Crystal; Space group; experiment; Method; Formation enthalpy [eV atom⁻¹]
BaCd2P2; P-3m1; -; r²SCAN+rVV10; -0.8
Ti₃VC₄; R3̄m, #166; -; DFT-r2SCAN; -0.9
Ir₄Zn₂GaAl; P4/mmm, #123; -; DFT-r2SCAN; -0.5
Ta6C2N; P-31m; -; DFT-r2SCAN; -0.8
RaLaFe₂O₅; Pbam, #55; -; DFT-r2SCAN; -2.4
PaHfN₂; P4/mmm, #123; -; DFT-r2SCAN; -1.7
Sc₂O₃; R3̄c, #167; Sc2O3 (Ia-3): formation enthalpy -1918.8 kJ/mol (298 K); DFT-r2SCAN; -3.8
TiW₂C; P4/nmm, #129; -; DFT-PBEsol; -0.4
ZnGaTiN₃; Cc, #9; -; DFT-r2SCAN; -0.9
CsRbK₂Ge₉; I4mm, #107; -; r²SCANh; -0.1
CsZr₂N₃; I4/mmm, #139; -; DFT-r2SCAN; -1.4
Mn₂FeB₂; Pmmn, #59; -; DFT-r2SCAN; -0.3
Hf₁₈Mo₈B₃; C2/m, #12; -; DFT-r2SCAN; -0.2
MgVSiO₄; Imma, #74; -; DFT-r2SCAN; -2.8
Ti₅SnN₂; Cmmm, #65; -; DFT-r2SCAN; -1.2
orthorhombic SrPbO₃; Pnma, #62; formation enthalpy -949.4 kJ/mol (powder, 298.15 K, isoperibol solution calorimetry in 6M HCl); DFT-r2SCAN; -1.9